First-principles data

Crystal	Space group	System	Method	Remark	Cell volume per atom [Å³/atom]	expt.
Ca3Li2Zn2P4	P-3m1	-	HISS	-	19.1	-
PtNiSi	P4/nmm	-	r2SCAN	-	12.6	-
Pt6AuSb	Fm-3m	-	r²SCAN+D3(BJ)	-	15.9	-
Sc2Ag3	I4/mmm	-	r²SCAN+D3(BJ)-ATM	-	18.9	-
calcium gallate	P2₁/m	-	PBEsol	-	11.3	CaGa2O4 (P21/c): volume 13.29 Å³/atom (diffraction)
NbAu₅	P2/m	-	HSE06	-	17.6	-
As₅P₃	P3m1	-	vdW-DF-cx	doubtful: it relaxed to a cell whose proportions differ from the given one's by over 8%	22.4	-
thortveitite-type scandium disilicate	-	ε_biax = +1.5% in the (100) plane	rigid-ion Morse (force field)	-	11.9	unstrained Sc2Si2O7 (C2/m): volume 11.47 Å³/atom (diffraction)
ZnPb3S4	C2/m	-	HSE06	doubtful: it relaxed to a cell whose proportions differ from the given one's by over 8%	26.0	-
Zr₆WPt	I4/mmm	-0.8% [110] uniaxial strain	r2SCAN	-	20.7	-
face-centered cubic silver	-	ε_biax = -1.5% in the (111) plane	LAK	-	19.0	unstrained Ag (Fm-3m): volume 17.05 Å³/atom (293 K, diffraction)
TiGaSi	Cmcm	at 3 GPa	HISS	-	14.3	-
Ti2ZnGe	I4/mmm	-	MACE-MPA-0 (machine-learned potential)	-	15.3	-
Mo₅RuAgAl	Pmm2	-	rev-vdW-DF2	-	15.3	-
In4Al2N5As	P3m1	-	r²SCAN+SOC	-	15.7	-
KNaLi₂Be₄Sb₄	C2/m	-	PET-OMAD-S (machine-learned potential)	-	20.4	-
KMgAuSe₂	P2/c	-	PBEsol	-	26.8	-
Cr₂S₃Se	P3m1	at 8 GPa	LDA+U	-	14.2	-
AlGa₃P₂N₂	I4/mmm	-	r2SCAN	-	13.1	-
lithium peroxide	P4₂/mnm	-1.6% [100] uniaxial strain	BLYP	-	10.2	unstrained LiO (P63/mmc): volume 8.37 Å³/atom (diffraction)
Sr3Sc2O5S	P4/mmm	+2.25% biaxial strain in the (001) plane	r²SCAN+D3(BJ)	-	16.4	-
L12 trinickel silicide	-	-	MACE-MPA-0 (machine-learned potential)	-	10.8	-
InAl₂P₂N	P3m1	-	r2SCAN	-	18.6	-
TiCu2Al	Fm-3m	-1.5% uniaxial strain along [110]	EAM (force field)	-	14.7	unstrained TiCu2Al (Fm-3m): volume 13.66 Å³/atom (diffraction)
SnTi₂Te₆	P3̄1m	-	LDA	-	27.0	-
GaIn4As3Bi2	R3m	-	HSE06	-	31.0	-
stannite-type Cu₂HgGeTe₄	-	-	PET-OMat-S+D3(BJ) (machine-learned potential)	-	28.2	-
RbMoSeO₆	P312	+1% [112̄0] uniaxial strain	PBEsol	-	15.8	-
full-Heusler Co₂FeAl	-	-3.6% [001] uniaxial strain	EAM (force field)	-	12.1	-
full-Heusler YPd₂Sn	-	-	BEEF-vdW	-	20.0	volume 18.81 Å³/atom (diffraction)
K₃AlGa₂Sb₃H₃	Cm	-	PBEsol	-	25.2	-
KSrRhF6	P312	-	LDA	-	15.5	-